AgCuAl2 (space group P63mc) / PBEsol (remark: without LO-TO splitting) / highest-frequency Γ mode without LO–TO splitting 317 cm-1
ZrPd3 (space group Pm-3m, #221) / PBEsol (remark: without LO-TO splitting) / highest-frequency Γ mode without LO–TO splitting 203 cm-1
In3Ga3AlAs7 (space group R3m, #160) / r²SCAN (remark: without LO-TO splitting) / highest-frequency Γ mode without LO–TO splitting 366 cm-1
SrCuTeF (space group P4/nmm, #129) / PET-OMAD-S (machine-learned potential) (remark: without LO-TO splitting) / highest-frequency Γ mode without LO–TO splitting 263 cm-1
monoclinic gallium sesquisulfide, -1.2% (001) biaxial strain / PBEsol (remark: without LO-TO splitting) / highest-frequency Γ mode without LO–TO splitting 396 cm-1 [measured: unstrained Ga2S3 (Cc): highest zone-centre phonon = 407 cm⁻¹ (powder, Raman scattering)]
HfIrCu (space group Cmcm, #63), -0.8% (010) biaxial strain / HSE06 (remark: without LO-TO splitting) / highest-frequency Γ mode without LO–TO splitting 240 cm-1
CsRbSr2As2 (space group P4mm, #99) / PBEsol (remark: without LO-TO splitting) / highest-frequency Γ mode without LO–TO splitting 155 cm-1
FeB-type hafnium monosilicide (space group Pnma, #62), strained +1.12% in shear between [010] and [100] / r²SCAN (remark: without LO-TO splitting) / highest-frequency Γ mode without LO–TO splitting 409 cm-1
L12 MnPt3 (space group Pm-3m) / MACE-MPA-0 (machine-learned potential) (remark: without LO-TO splitting) / highest-frequency Γ mode without LO–TO splitting 188 cm-1
magnesium tetraphosphide (MgP4) (space group P2_1/c, #14) / r²SCAN (remark: without LO-TO splitting) / highest-frequency Γ mode without LO–TO splitting 490 cm-1
CaMgZn2Al (space group I-4m2, #119), -0.75% (001) biaxial strain / PBEsol (remark: without LO-TO splitting) / highest-frequency Γ mode without LO–TO splitting 281 cm-1
K2LaYO4 (space group P2/m, #10) / SevenNet-0 (machine-learned potential) (remark: without LO-TO splitting) / highest-frequency Γ mode without LO–TO splitting 465 cm-1